Simulation summary

hybrid DFT (HSE06) predicts that ordered Ga<sub>0.25</sub>Al<sub>0.75</sub>N in Pm has a volume per atom of 10.6 Å3/atom.

r²SCAN+U predicts that MnO<sub>8</sub>Sr<sub>3</sub>V<sub>2</sub> in P2<sub>1</sub> has a volume per atom of 12.7 Å3/atom.

r²SCAN+U gives CrCuO<sub>4</sub>Pt in P4<sub>1</sub>22 a volume per atom of 11.0 Å3/atom.

r²SCAN+rVV10 gives Zn9Ga4Te11 in Pmm2 a volume per atom of 28.1 Å3/atom.

DFT-PBEsol predicts that N<sub>3</sub>ScZr<sub>3</sub> in Cm has a volume per atom of 13.4 Å3/atom.

DFT (r2SCAN) predicts that La<sub>3</sub>O<sub>4</sub>P<sub>2</sub>Ru<sub>2</sub> in I4/mmm has a volume per atom of 17.7 Å3/atom.

r²SCAN+D4 predicts that Bi<sub>2</sub>Ge<sub>4</sub>Se<sub>7</sub> in Cm has a volume per atom of 25.5 Å3/atom.

r²SCAN+rVV10 gives inverse perovskite H<sub>3</sub>LiSr a volume per atom of 10.8 Å3/atom.

DFT (r2SCAN) predicts that La3Ag in P4/mmm has a volume per atom of 32.2 Å3/atom.

As measured, La2O6W (Pmn21) has a volume of 15.04 Å³/atom (298 K, diffraction). r²SCANh gives La<sub>2</sub>O<sub>6</sub>W in P31c a volume per atom of 13.2 Å3/atom.

DFT (r2SCAN) predicts that Ag4CdSn in Amm2 has a volume per atom of 18.9 Å3/atom.

DFT (r2SCAN) gives Mg6Ti3C2O7 in P-3m1 a volume per atom of 9.6 Å3/atom.

r²SCAN+rVV10 predicts that CdLi<sub>4</sub>P<sub>2</sub> in Cc has a volume per atom of 15.5 Å3/atom.

DFT (r2SCAN) gives RbSrBiO3 in P213 a volume per atom of 22.4 Å3/atom.

r²SCAN+rVV10 predicts that ordered Cs<sub>0.5</sub>K<sub>0.5</sub>GaO<sub>2</sub> in Pbca has a volume per atom of 16.4 Å3/atom.

DFT (r2SCAN) predicts that BBe<sub>2</sub>CuS<sub>4</sub> in I-42m has a volume per atom of 14.2 Å3/atom.

DFT (r2SCAN) predicts that ordered Sc<sub>2</sub>Hf<sub>0.5</sub>Ti<sub>0.5</sub>N<sub>3</sub> in C2 has a volume per atom of 11.0 Å3/atom.

HSE06+D3 predicts that S<sub>23</sub>Sn<sub>9</sub>W<sub>4</sub> in P3 has a volume per atom of 21.4 Å3/atom.

r²SCAN+rVV10 gives BaCu<sub>2</sub>NaSb<sub>2</sub> in P-3m1 a volume per atom of 25.7 Å3/atom.

When CsH (Fm-3m) is measured, the volume is 32.40 Å³/atom (diffraction). DFT (r2SCAN) predicts that CsCl-type CsH in Pm-3m has a volume per atom of 27.7 Å3/atom.

r²SCAN+U predicts that LiTiMoO4 in P4122 has a volume per atom of 11.3 Å3/atom.

r²SCANh predicts that Zr2TiN4 in I-42d has a volume per atom of 10.7 Å3/atom.

DFT-PBEsol gives CsF<sub>2</sub>NbO<sub>2</sub> in Pc a volume per atom of 16.8 Å3/atom.

DFT (r2SCAN) predicts that C<sub>5</sub>Ca in Cmmm has a volume per atom of 10.4 Å3/atom.